Q: What does r2SCAN meta-GGA give for Al1 As1 P1 Y1 in No. 9?
A: The cell volume per atom is 22.4 Å³ per atom.

Q: What does DFT (PBEsol) give for Al2 Te3 in No. 44?
A: The cell volume per atom is 31.3 Å³ per atom.

Q: What does DFT-LDA give for ZnGeO3 in Amm2?
A: The cell volume per atom is 13.7 Å³ per atom.

Task: estimate the DFT (PBEsol) result for Al1 N3 Y2 in No. 164.
Answer: cell volume per atom 12.3 Å³ per atom

Task: estimate the BLYP result for Au1 H3 Rb1 in No. 139.
Answer: cell volume per atom 19.0 Å³ per atom

Q: What does r2SCAN meta-GGA give for Hg1 Pb3 Se3 Te1 in No. 160?
A: The cell volume per atom is 32.4 Å³ per atom.

Task: estimate the r2SCANh result for Hg1 Se1 Te3 Zn3 in No. 160 (external pressure of 3 GPa).
Answer: cell volume per atom 27.1 Å³ per atom

Task: estimate the DFT (PBEsol) result for BeCN2 in I-4m2 (at 5 GPa).
Answer: cell volume per atom 9.0 Å³ per atom

Q: What does PET-OMAD-S (machine-learned potential) give for NaCl-type BaO?
A: The cell volume per atom is 20.9 Å³ per atom.

Q: What does PET-OMat-S (machine-learned potential) give for Ca4 Pd1 Pt1 in No. 12?
A: The cell volume per atom is 32.6 Å³ per atom.

Q: What does r2SCAN meta-GGA give for MoSi2-type Au2Al in No. 139?
A: The cell volume per atom is 16.4 Å³ per atom.

Task: estimate the DFT (PBEsol) result for Pb2Ti3O8 in C2/m (+0.5% biaxial strain in the (010) plane).
Answer: cell volume per atom 13.6 Å³ per atom

Q: What does r2SCAN meta-GGA give for AgGa3As2Se2 in P-4m2 (+2.4% biaxial strain in the (110) plane)?
A: The cell volume per atom is 24.4 Å³ per atom.

Q: What does DFT (PBEsol) give for zincblende HgS?
A: The cell volume per atom is 25.5 Å³ per atom.
When it is measured, the volume is 25.05 Å³/atom (diffraction).

Task: estimate the WC result for Al1 Nb2 W1 in No. 123.
Answer: cell volume per atom 16.6 Å³ per atom

Q: What does MACE-MPA-0 (machine-learned potential) give for Co1 Fe2 Mn2 Ni1 in No. 99?
A: The cell volume per atom is 10.9 Å³ per atom.

Task: estimate the r2SCAN meta-GGA result for Rh5 Ti1 in No. 65 (uniaxial strain ∥ [001]: -2%).
Answer: cell volume per atom 13.8 Å³ per atom

Q: What does r2SCAN+D3(BJ)-ATM give for Cu2 Ga1 In1 Se4 in No. 82 (uniaxial strain ∥ [110]: -1%)?
A: The cell volume per atom is 22.8 Å³ per atom.

Task: estimate the DFT (PBEsol) result for Be2 Cd1 Hg1 Te4 in No. 156.
Answer: cell volume per atom 27.9 Å³ per atom

Q: What does DFT-LDA give for Cd2 Cs2 S1 Se2 in No. 12?
A: The cell volume per atom is 31.4 Å³ per atom.

Q: What does MS-PBEl give for In1 Se1 Y2 in No. 166?
A: The cell volume per atom is 26.8 Å³ per atom.

Task: estimate the DFT (PBEsol) result for Mg2LaHgP3 in P63/mmc (+1.2% uniaxial strain along [11-20]).
Answer: cell volume per atom 23.6 Å³ per atom

Task: estimate the HSEsol result for CdAlSiN3 in P21.
Answer: cell volume per atom 11.1 Å³ per atom

Task: estimate the r2SCAN+D3(BJ) result for Hf1 S4 Sn1 in No. 164 (superlattice, 1/1 stacking).
Answer: cell volume per atom 22.7 Å³ per atom

Q: What does OFR2 give for cubic perovskite CaSnO3 in Pm-3m?
A: The cell volume per atom is 13.0 Å³ per atom.
In experiments on it, the volume is 10.97 Å³/atom (diffraction).

Task: estimate the MACE-MPA-0 (machine-learned potential) result for Ba1 Y1 Zn4 in No. 71 (remark: doubtful: it relaxed to a cell whose proportions differ from the given one's by over 8%).
Answer: cell volume per atom 24.2 Å³ per atom

Q: What does r2SCAN-L give for BePbSb2 in I-42d (+1% biaxial strain in the (100) plane)?
A: The cell volume per atom is 29.8 Å³ per atom.

Q: What does r2SCAN meta-GGA give for delafossite AgInO2 in R-3m?
A: The cell volume per atom is 14.8 Å³ per atom.
Measurements on it find a volume of 14.63 Å³/atom (diffraction).

Q: What does PET-OMat-S (machine-learned potential) give for Ag2 S1 Se1 Sn1 Te1 in No. 9?
A: The cell volume per atom is 29.1 Å³ per atom.

Q: What does PET-OMat-S (machine-learned potential) give for K1 P1 Sr1 in No. 216?
A: The cell volume per atom is 34.3 Å³ per atom.

Task: estimate the HSE06 hybrid DFT result for PtNi2Al in I-4m2.
Answer: cell volume per atom 12.7 Å³ per atom

Task: estimate the DFT (PBEsol) result for Cu1 Ga1 S1 Te1 in No. 24.
Answer: cell volume per atom 22.3 Å³ per atom